Calculated properties

We ran DFT-PBEsol on MgCdZn$_{2}$O$_{4}$ (P3m1) (3 + 3 superlattice) and found that its density ρ is 5.348 g/cm^3, its mean nearest-neighbour (NN) spacing is 1.993 Å, its unit-cell parameter a is 3.316 Å, its c is 32.42 Å, its average nearest-neighbor distance around Cd (CN = 4) is 2.164 Å and its average nearest-neighbor distance around Mg (CN = 4) is 1.987 Å. When TiAu (P-6m2) (1 + 1 superlattice) is calculated with DFT-PBE, the density ρ is 11.63 g/cm^3, the mean nearest-neighbour (NN) spacing is 2.852 Å, the unit-cell parameter a is 2.978 Å, the c is 4.551 Å, the average nearest-neighbor distance around Au (CN = 12) is 2.915 Å and the average nearest-neighbor distance around Ti (CN = 12) is 2.915 Å. When Hf$_{2}$S$_{2}$TeSe (P3m1) (2 + 2 superlattice) is calculated with PBE+D3(BJ), the density ρ is 7.256 g/cm^3, the mean nearest-neighbour (NN) spacing is 2.613 Å, the unit-cell parameter a is 3.690 Å, the c is 24.36 Å, the average nearest-neighbor distance around Se (CN = 3) is 2.675 Å and the average nearest-neighbor distance around Te (CN = 3) is 2.877 Å. Experimentally, Au (fc cubic, Fm-3m) has a density of 19.3 g/cm³ (293 K). We ran DFT-PBEsol on 4H-gold (P6$_{3}$/mmc) and found that its density ρ is 19.23 g/cm^3, its mean nearest-neighbour (NN) spacing is 2.876 Å, its unit-cell parameter a is 2.876 Å, its c is 9.493 Å and its average nearest-neighbor distance around Au (CN = 12) is 2.886 Å. When Mg$_{6}$O$_{4}$SeS (P-3m1) (1 + 1 superlattice) is calculated with DFT-PBEsol, the density ρ is 3.609 g/cm^3, the mean nearest-neighbour (NN) spacing is 2.260 Å, the unit-cell parameter a is 3.243 Å, the c is 16.20 Å, the average nearest-neighbor distance around S (CN = 6) is 2.460 Å and the average nearest-neighbor distance around Se (CN = 6) is 2.584 Å. When Y2AlGaN4 (P3m1) (1 + 1 superlattice) is calculated with DFT-PBEsol, the density ρ is 4.778 g/cm^3, the mean nearest-neighbour (NN) spacing is 1.999 Å, the unit-cell parameter a is 3.491 Å, the c is 10.88 Å, the average nearest-neighbor distance around Ga (CN = 4) is 2.040 Å and the average nearest-neighbor distance around Al (CN = 4) is 2.016 Å. We ran DFT (LDA) on AlGaAsSb (Pm) (3 + 3 superlattice) and found that its density ρ is 4.816 g/cm^3, its mean nearest-neighbour (NN) spacing is 2.488 Å, its unit-cell parameter a is 7.170 Å, its b is 4.162 Å, its c is 20.34 Å and its β (conventional cell) is 90.15 deg. We ran DFT-PBE on Zr$_{2}$MoWN$_{4}$ (P-6m2) (1 + 1 superlattice) and found that its density ρ is 8.325 g/cm^3, its mean nearest-neighbour (NN) spacing is 2.116 Å, its unit-cell parameter a is 3.665 Å, its c is 8.888 Å, its average nearest-neighbor distance around W (CN = 5) is 2.151 Å and its average nearest-neighbor distance around Mo (CN = 5) is 2.165 Å. When Rh2SiGe (Pmc21) (1 + 1 superlattice) is calculated with DFT-r2SCAN, the density ρ is 8.874 g/cm^3, the mean nearest-neighbour (NN) spacing is 2.427 Å, the unit-cell parameter a is 3.169 Å, the b is 6.448 Å, the c is 5.613 Å and the average nearest-neighbor distance around Ge (CN = 8) is 2.557 Å. We ran DFT-PBE on HfZrCN (P3m1) (1 + 1 superlattice) and found that its density ρ is 9.890 g/cm^3, its mean nearest-neighbour (NN) spacing is 2.305 Å, its unit-cell parameter a is 3.217 Å, its c is 5.540 Å, its average nearest-neighbor distance around N (CN = 6) is 2.332 Å and its average nearest-neighbor distance around C (CN = 6) is 2.303 Å. In experiments on SnO2 (cassiterite, P42/mnm), the density is 7 g/cm³ (synthetic). We ran DFT-PBEsol on anatase-type SnO2 (I41/amd) and found that its density ρ is 6.050 g/cm^3, its mean nearest-neighbour (NN) spacing is 2.065 Å, its unit-cell parameter a is 4.015 Å, its c is 10.26 Å and its average nearest-neighbor distance around Sn (CN = 6) is 2.071 Å. We ran DFT-PBE on Fe$_{2}$Rh$_{2}$N (P4/mmm) and found that its density ρ is 9.183 g/cm^3, its mean nearest-neighbour (NN) spacing is 2.112 Å, its unit-cell parameter a is 3.883 Å, its c is 3.975 Å and its average nearest-neighbor distance around Rh (CN = 2) is 2.367 Å. When Ba$_{2}$F$_{2}$BrCl (P4mm) (1 + 1 superlattice) is calculated with DFT-PBEsol, the density ρ is 5.039 g/cm^3, the mean nearest-neighbour (NN) spacing is 2.845 Å, the unit-cell parameter a is 4.398 Å, the c is 7.293 Å, the average nearest-neighbor distance around Cl (CN = 9) is 3.323 Å and the average nearest-neighbor distance around Br (CN = 9) is 3.346 Å. We ran DFT-PBEsol on In4AlGaN6 (Pm) (1 + 1 superlattice) and found that its density ρ is 6.354 g/cm^3, its mean nearest-neighbour (NN) spacing is 2.025 Å, its unit-cell parameter a is 5.878 Å, its b is 3.394 Å, its c is 8.385 Å and its β (conventional cell) is 90.03 deg. We ran DFT-PBEsol on Fe$_{2}$Co$_{2}$NiPd (P3m1) (1 + 1 superlattice) and found that its density ρ is 9.475 g/cm^3, its mean nearest-neighbour (NN) spacing is 2.476 Å, its unit-cell parameter a is 2.549 Å, its c is 12.30 Å, its average nearest-neighbor distance around Ni (CN = 12) is 2.507 Å and its average nearest-neighbor distance around Pd (CN = 12) is 2.595 Å. We ran DFT-PBE on Ir$_{2}$Cu$_{3}$Ni$_{3}$ (P2/m) (1 + 1 superlattice) and found that its density ρ is 12.54 g/cm^3, its mean nearest-neighbour (NN) spacing is 2.521 Å, its unit-cell parameter a is 4.573 Å, its b is 2.627 Å, its c is 8.406 Å and its β (conventional cell) is 99.90 deg. Experimentally, YGe2 (P6/mmm) has a = 3.935, c = 4.139 Å (AlB2 type). When YGe$_{2}$ (P6/mmm) is calculated with DFT-r2SCAN, the density ρ is 6.032 g/cm^3, the mean nearest-neighbour (NN) spacing is 2.742 Å, the unit-cell parameter a is 4.362 Å, the c is 3.912 Å and the average nearest-neighbor distance around Y (CN = 12) is 3.189 Å. When Hf$_{2}$Zr$_{2}$CN$_{3}$ (C2/m) (2 + 2 superlattice) is calculated with DFT-r2SCAN, the density ρ is 10.24 g/cm^3, the mean nearest-neighbour (NN) spacing is 2.271 Å, the unit-cell parameter a is 10.75 Å, the b is 3.238 Å, the c is 5.616 Å and the β (conventional cell) is 100.1 deg. When Sc$_{2}$ZrAs$_{2}$SeS (Pmm2) (2 + 2 superlattice) is calculated with DFT-PBEsol, the density ρ is 4.925 g/cm^3, the mean nearest-neighbour (NN) spacing is 2.619 Å, the unit-cell parameter a is 5.267 Å, the b is 5.301 Å, the c is 10.68 Å and the average nearest-neighbor distance around S (CN = 4) is 2.618 Å. When AgNiPdSn (P3m1) is calculated with DFT-PBEsol, the density ρ is 9.082 g/cm^3, the mean nearest-neighbour (NN) spacing is 2.502 Å, the unit-cell parameter a is 3.997 Å, the c is 5.175 Å and the average nearest-neighbor distance around Ag (CN = 8) is 2.775 Å. When SnPbS2 (teallite, Pnma) is measured, the density is 6.57 g/cm³ (calculated from X-ray cell). We ran rev-vdW-DF2 on SnPbS$_{2}$ (Pmn2$_{1}$) (2 + 2 superlattice) and found that its density ρ is 6.337 g/cm^3, its mean nearest-neighbour (NN) spacing is 2.695 Å, its unit-cell parameter a is 4.124 Å, its b is 11.60 Å, its c is 4.273 Å and its average nearest-neighbor distance around Sn (CN = 3) is 2.691 Å. In experiments on Ag (Fm-3m), the density is 10.5 g/cm³ (pure) and a = 4.08 Å (photographic X-ray diffraction). We ran DFT-PBE on silver (Fm-3m) and found that its density ρ is 10.04 g/cm^3, its mean nearest-neighbour (NN) spacing is 2.933 Å, its unit-cell parameter a is 4.147 Å and its average nearest-neighbor distance around Ag (CN = 12) is 2.933 Å. We ran DFT-PBEsol on TiSnSe$_{4}$ (I-4) (1 + 1 superlattice) and found that its density ρ is 4.758 g/cm^3, its mean nearest-neighbour (NN) spacing is 2.420 Å, its unit-cell parameter a is 5.638 Å, its c is 10.60 Å, its average nearest-neighbor distance around Sn (CN = 4) is 2.561 Å and its average nearest-neighbor distance around Ti (CN = 4) is 2.392 Å. When ZnSe (stilleite, cubic, F-43m) is measured, the density is 5.263 g/cm³ (298 K, X-ray cell volume). When 4H-zinc selenide is calculated with DFT-PBE, the density ρ is 5.077 g/cm^3, the mean nearest-neighbour (NN) spacing is 2.483 Å, the unit-cell parameter a is 4.054 Å, the c is 13.27 Å and the average nearest-neighbor distance around Se (CN = 4) is 2.484 Å. We ran DFT-PBE on Be$_{2}$YNbSiGe (P-3m1) (2 + 2 superlattice) and found that its density ρ is 5.431 g/cm^3, its mean nearest-neighbour (NN) spacing is 2.391 Å, its unit-cell parameter a is 3.765 Å, its c is 14.97 Å, its average nearest-neighbor distance around Si (CN = 3) is 2.177 Å and its average nearest-neighbor distance around Ge (CN = 3) is 2.185 Å. When Cd$_{2}$AsH (P4/mmm) is calculated with DFT-PBEsol, the density ρ is 6.960 g/cm^3, the mean nearest-neighbour (NN) spacing is 2.359 Å, the unit-cell parameter a is 4.368 Å, the c is 3.761 Å and the average nearest-neighbor distance around Cd (CN = 2) is 2.184 Å. Experimentally, Ru (hcp, P63/mmc) has a density of 12.37 g/cm³. When ruthenium (Fm-3m) is calculated with DFT-PBE, the density ρ is 12.15 g/cm^3, the mean nearest-neighbour (NN) spacing is 2.693 Å, the unit-cell parameter a is 3.809 Å and the average nearest-neighbor distance around Ru (CN = 12) is 2.693 Å. When InGaAl2P4 (P-4m2) (superlattice with 3/3 periodicity) is calculated with DFT-PBE, the density ρ is 3.399 g/cm^3, the mean nearest-neighbour (NN) spacing is 2.412 Å, the unit-cell parameter a is 3.972 Å, the c is 33.67 Å, the average nearest-neighbor distance around Ga (CN = 4) is 2.407 Å and the average nearest-neighbor distance around In (CN = 4) is 2.544 Å. We ran PBE+D3(BJ) on tungsten sulfoselenide (P-6m2) (2 + 2 superlattice) and found that its density ρ is 8.780 g/cm^3, its mean nearest-neighbour (NN) spacing is 2.473 Å, its unit-cell parameter a is 3.214 Å, its c is 12.47 Å, its average nearest-neighbor distance around S (CN = 3) is 2.421 Å and its average nearest-neighbor distance around Se (CN = 3) is 2.525 Å. We ran DFT-PBE on Hg$_{2}$SSe (P-4m2) and found that its density ρ is 7.362 g/cm^3, its mean nearest-neighbour (NN) spacing is 2.637 Å, its unit-cell parameter a is 4.337 Å, its c is 6.142 Å and its average nearest-neighbor distance around Hg (CN = 4) is 2.658 Å. When FeWSi$_{2}$ (Amm2) is calculated with DFT-PBEsol, the density ρ is 9.444 g/cm^3, the mean nearest-neighbour (NN) spacing is 2.393 Å, the unit-cell parameter a is 3.883 Å, the b is 3.109 Å, the c is 8.618 Å and the average nearest-neighbor distance around Fe (CN = 7) is 2.481 Å. We ran DFT-PBEsol on Li$_{2}$Mg$_{2}$BiAs (Pmm2) (3 + 3 superlattice) and found that its density ρ is 4.818 g/cm^3, its mean nearest-neighbour (NN) spacing is 2.723 Å, its unit-cell parameter a is 4.053 Å, its b is 12.54 Å, its c is 7.047 Å and its average nearest-neighbor distance around As (CN = 9) is 2.761 Å.